According to DFT (r2SCAN), Nb<sub>4</sub>VCrC<sub>2</sub>N<sub>4</sub> (No. 8) has a mean atomic volume of 10.2 Å3/atom.

According to PET-MAD-S 1.6 (machine-learned potential), Rb<sub>2</sub>PtSe<sub>2</sub> (No. 71) has a mean atomic volume of 29.6 Å3/atom.

At the DFT (r2SCAN) level, Hg<sub>2</sub>MgSe<sub>2</sub>Te (No. 119) shows a mean atomic volume of 30.3 Å3/atom.

At the DFT (r2SCAN) level, Sr<sub>4</sub>ZnIn (No. 123) (uniaxial [001] strain of -2.4%) shows a mean atomic volume of 38.6 Å3/atom.

At the PET-OMAD-S (machine-learned potential) level, Al<sub>5</sub>P<sub>2</sub>AsSb<sub>2</sub> (No. 160) shows a mean atomic volume of 24.1 Å3/atom.

At the DFT (LDA) level, D03 Fe<sub>3</sub>Ga (No. 225) shows a mean atomic volume of 10.9 Å3/atom. Measurements on Fe3Ga (Pm-3m) find a volume of 12.45 Å³/atom (diffraction).

According to SCAN+rVV10, PbFCl-type lanthanum fluoride selenide has a mean atomic volume of 20.4 Å3/atom.

According to PET-MAD-S 1.6 (machine-learned potential), Na<sub>2</sub>TaBiO<sub>6</sub> (No. 146) (at 8 gigapascals) has a mean atomic volume of 11.8 Å3/atom.

According to r2SCAN+SOC, NbW2Mo9 (Immm) has a mean atomic volume of 15.9 Å3/atom.

According to hybrid DFT (HSE06), CdCu<sub>2</sub>SiSe<sub>4</sub> (No. 121) has a mean atomic volume of 22.7 Å3/atom.

According to DFT (PBEsol), Al<sub>2</sub>BiSbO<sub>8</sub> (No. 65) has a mean atomic volume of 10.8 Å3/atom.

At the MACE-MPA-0 (machine-learned potential) level, SrCaAgSb (F-43m) shows a mean atomic volume of 29.6 Å3/atom.

At the MS0 level, cubic diamond (carbon) (uniaxial [111] strain of -2.4%) shows a mean atomic volume of 5.5 Å3/atom. Measurements on unstrained C (Fd-3m) find a volume of 5.67 Å³/atom (313 K, diffraction).

According to OFR2, AuAsS<sub>2</sub> (No. 2) has a mean atomic volume of 23.5 Å3/atom.

At the DFT (PBEsol) level, Nb<sub>3</sub>W<sub>3</sub>Mo<sub>3</sub>Mn<sub>2</sub>Fe (No. 44) shows a mean atomic volume of 14.7 Å3/atom.

At the MS0 level, fergusonite lutetium tantalate (No. 15) shows a mean atomic volume of 11.9 Å3/atom. Measurements on LuTaO4 (P2/c) find a volume of 11.92 Å³/atom (diffraction).

At the rVV10 level, Cd<sub>3</sub>GeI<sub>8</sub> (No. 166) ((0001)-plane biaxial strain: +1%) shows a mean atomic volume of 37.2 Å3/atom.

At the r2SCAN+SOC level, AuAg<sub>4</sub> (No. 87) (at 2.5 gigapascals) shows a mean atomic volume of 16.9 Å3/atom.

At the MS-PBEl level, TaRh (No. 129) shows a mean atomic volume of 15.9 Å3/atom.

At the PET-OMat-S+D3(BJ) (machine-learned potential) level, monoclinic InSe (C2/m) (remark: doubtful: it relaxed to a cell whose proportions differ from the given one's by over 8%) shows a mean atomic volume of 25.3 Å3/atom.

At the DFT (r2SCAN) level, NbPt<sub>2</sub>Cu (No. 123) shows a mean atomic volume of 15.0 Å3/atom.

According to DFT (PBEsol), ZrCuAl (No. 187) has a mean atomic volume of 16.5 Å3/atom.

At the PET-OMat-S (machine-learned potential) level, K2NiF4-type dicalcium silicate ((100)-plane biaxial strain: -1%) shows a mean atomic volume of 10.8 Å3/atom. Experiment gives unstrained Ca2SiO4 (P21/c) a volume of 12.32 Å³/atom (diffraction).

According to DFT (LDA), RbKMgO2 (I4mm) has a mean atomic volume of 20.6 Å3/atom.

At the PBEsol+D3 level, magnesium germanium nitride (No. 166) (uniaxial [11-20] strain of -0.5%) shows a mean atomic volume of 9.5 Å3/atom.

According to DFT (r2SCAN), Hf<sub>2</sub>VIrO<sub>8</sub> (No. 35) has a mean atomic volume of 11.3 Å3/atom.

At the DFT (r2SCAN) level, CrB-type vanadium monoboride (No. 63) ((100)-plane biaxial strain: +1.2%) shows a mean atomic volume of 9.1 Å3/atom. In experiments on unstrained VB (Cmcm), the volume is 9.16 Å³/atom (295 K, diffraction).

According to DFT (r2SCAN), Sr<sub>2</sub>HfO<sub>4</sub> (No. 55) ((001)-plane biaxial strain: -3%) has a mean atomic volume of 14.2 Å3/atom.

According to EAM (force field), Cr3Si-type Ta<sub>3</sub>Pt has a mean atomic volume of 18.1 Å3/atom.

At the hybrid DFT (HSE06) level, Sr<sub>2</sub>Ca<sub>2</sub>Mg<sub>2</sub>Sb<sub>2</sub>AsP (No. 8) shows a mean atomic volume of 28.7 Å3/atom.

At the r2SCAN+D3(BJ) level, RbK2ScCl6 (R-3, #148) (+1% uniaxial strain along [11-20]) shows a mean atomic volume of 31.3 Å3/atom.

According to DFT (PBEsol), SrAlF<sub>6</sub> (No. 225) ((001)-plane biaxial strain: +3.6%) has a mean atomic volume of 19.7 Å3/atom.